{"compound": "Na2CuNbO4", "space_group": "P-6m2", "system": "at 1.5 GPa", "method": "PBE", "average DOS within approximately ±0.2 eV of the Fermi level [states/eV per atom]": 0.213}
{"compound": "CuBS2", "space_group": "I-42d", "system": "+1% biaxial strain in the (001) plane", "method": "PBEsol", "V/N [A^3/atom]": 14}
{"compound": "ordered NbAs0.25P0.75", "space_group": "C2", "system": "-3% uniaxial strain along [010], other dimensions held", "method": "PBE", "strain energy [meV/atom]": 13.00, "uniaxial tensile stress (negative in compression) [GPa]": -8.348}
{"compound": "Pb2Hg3S4Se", "space_group": "Imm2", "method": "PBEsol", "E_form [eV atom⁻¹]": -0.2}
{"compound": "H2CdGeO4", "space_group": "Pm", "system": "-2% biaxial strain in the (001) plane", "method": "SevenNet-l3i5 (machine-learned potential)", "V/N [A^3/atom]": 9}
{"compound": "MoTaTe4", "space_group": "P-6m2", "system": "-2% biaxial strain in the (0001) plane", "method": "rev-vdW-DF2", "lattice parameter a [angstrom]": 3.534, "cell parameter along the c axis [angstrom]": 14.07, "density ρ [g/cm3]": 8.595, "average nearest-neighbour interatomic distance [angstrom]": 2.756, "minimum first-shell distance around Te [angstrom]": 2.731, "maximum first-shell Te–neighbour separation r_max [angstrom]": 2.781}
{"compound": "VNbCB", "space_group": "R3m", "system": "+2% uniaxial strain along [0001]", "method": "PW91", "average DOS within approximately ±0.2 eV of the Fermi level [states/eV per atom]": 0.498, "mean Fermi velocity ⟨v_F⟩ [10⁵ m/s]": 3.534, "strain energy [meV/atom]": 4.116, "uniaxial tensile stress (negative in compression) [GPa]": 6.420}
{"compound": "CuBi", "space_group": "R-3m", "method": "LDA", "V/N [A^3/atom]": 21}
{"compound": "CuCoAl2", "space_group": "Fm-3m", "method": "SevenNet-0 (machine-learned potential)", "remark": "without LO-TO splitting", "highest-frequency Γ mode without LO–TO splitting [cm-1]": 257}
{"compound": "Ti2Nb2MoC5", "space_group": "R-3m", "method": "PBE", "E_form [eV atom⁻¹]": -0.6}
{"compound": "ordered Ga0.5Al0.5N", "space_group": "P3m1", "system": "+1.6% biaxial strain in the (0001) plane, other dimensions held", "method": "r²SCAN", "computed minimum direct energy gap [eV]": 2.913}
{"compound": "Ti3CN2", "space_group": "Immm", "system": "-1.2% biaxial strain in the (010) plane", "method": "r²SCAN", "computed electronic band gap [eV]": 0.0}
{"compound": "GeTiO3", "space_group": "Pm-3m", "method": "SevenNet-0 (machine-learned potential)", "arithmetic mean of the Voigt and Reuss shear moduli [GPa]": 89.03, "VRH-averaged elastic modulus E [GPa]": 233.6, "elastic stiffness constant C11 [GPa]": 360.3, "elastic stiffness constant C12 [GPa]": 130.7, "elastic stiffness constant C44 [GPa]": 75.03, "Poisson's ratio (Hill)": 0.312}
{"compound": "Li2AlBZrO6", "space_group": "R3m", "method": "PBE", "remark": "doubtful", "cell parameter along the c axis [angstrom]": 16.71}
{"compound": "MoO3 (molybdic anhydride)", "system": "freestanding sheet, +2.25% biaxial strain in its plane", "method": "PBEsol", "conduction band minimum below the vacuum level [eV]": 6.6}
{"compound": "Sr3Ti2RuO9", "space_group": "P4/mmm", "method": "PBEsol", "remark": "doubtful", "E_form [eV atom⁻¹]": -2.8}
{"compound": "VTi3Si2Ge2", "space_group": "Pmmm", "method": "PBE", "V/N [A^3/atom]": 15}
{"compound": "hcp Pd", "space_group": "P63/mmc", "experimental value": "Pd (Fm-3m): volume = 14.75 Å³/atom (diffraction)", "method": "SevenNet-0 (machine-learned potential)", "V/N [A^3/atom]": 15}
{"compound": "CdI2-type vanadium(IV) telluride", "method": "PBE+D3(BJ)", "remark": "without LO-TO splitting", "highest-frequency Γ mode without LO–TO splitting [cm-1]": 291}
{"compound": "GaAl2BN4", "space_group": "Pmm2", "method": "PBEsol", "bulk elastic modulus [GPa]": 228}
{"compound": "WSeTe", "space_group": "R3m", "method": "LDA (VWN)", "computed minimum direct energy gap [eV]": 1.403}
{"compound": "Sr2ZrRuO6", "space_group": "P4/mmm", "method": "r²SCAN", "remark": "doubtful: it includes the strain energy of another functional's geometry", "E_form [eV atom⁻¹]": -2.8}
{"compound": "In5GaPAs5", "space_group": "P3m1", "method": "PET-OMat-S+D3(BJ) (machine-learned potential)", "remark": "without LO-TO splitting", "highest-frequency Γ mode without LO–TO splitting [cm-1]": 315}
{"compound": "Sn4As3", "space_group": "R-3m", "experimental value": "volume = 24.76 Å³/atom (diffraction)", "method": "PET-MAD-S 1.6 (machine-learned potential)", "V/N [A^3/atom]": 26}
{"compound": "half-Heusler ScNiBi", "system": "-2.4% biaxial strain in the (001) plane", "method": "SevenNet-0 (machine-learned potential)", "lowest optical-branch frequency at the BZ center (negative for an imaginary mode) [cm-1]": 134.4}
{"compound": "Sn3CdO4", "space_group": "P4mm", "method": "rVV10", "m_h* (harmonic average over directions) [m_0]": 0.930}
{"compound": "MoFe2B4", "space_group": "Immm", "system": "+1.5% uniaxial strain along [001], other dimensions held", "method": "PBEsol", "average nearest-neighbour interatomic distance [angstrom]": 1.947, "minimum first-shell distance around Mo [angstrom]": 2.328, "maximum first-shell Mo–neighbour separation r_max [angstrom]": 2.474}
{"compound": "Sr2Pd5Cd5", "space_group": "P-6m2", "method": "PBEsol", "average DOS within approximately ±0.4 eV of the Fermi level [states/eV per atom]": 0.416}
{"compound": "ordered Ir3Li3ZnSn0.5Ge0.5", "space_group": "Fmm2", "method": "LDA", "V/N [A^3/atom]": 13}
{"compound": "wurtzite Si0.5Ge0.5", "space_group": "P6_3mc", "method": "PET-OMat-S (machine-learned potential)", "elastic stiffness constant C44 [GPa]": 44.24, "Poisson's ratio (Hill)": 0.208, "empirically estimated Vickers hardness [GPa]": 7.842, "polycrystalline P-wave velocity [km s⁻¹]": 6.078, "transverse sound velocity v_t of the polycrystalline aggregate [km s⁻¹]": 3.692, "θ_D^el [K]": 433.8}
{"compound": "TiTaC2", "space_group": "Pmmn", "system": "+0.8% uniaxial strain along [100]", "method": "r²SCAN", "lattice parameter a [angstrom]": 3.137, "cell parameter along the b axis [angstrom]": 4.402, "cell parameter along the c axis [angstrom]": 6.199, "density ρ [g/cm3]": 9.809, "average nearest-neighbour interatomic distance [angstrom]": 2.190, "minimum first-shell distance around Ta [angstrom]": 2.195}
{"compound": "Ba4Zr3SnO12", "space_group": "P4/mmm", "system": "+2% biaxial strain in the (001) plane", "method": "MACE-MPA-0 (machine-learned potential)", "lowest optical-branch frequency at the BZ center (negative for an imaginary mode) [cm-1]": 47.53}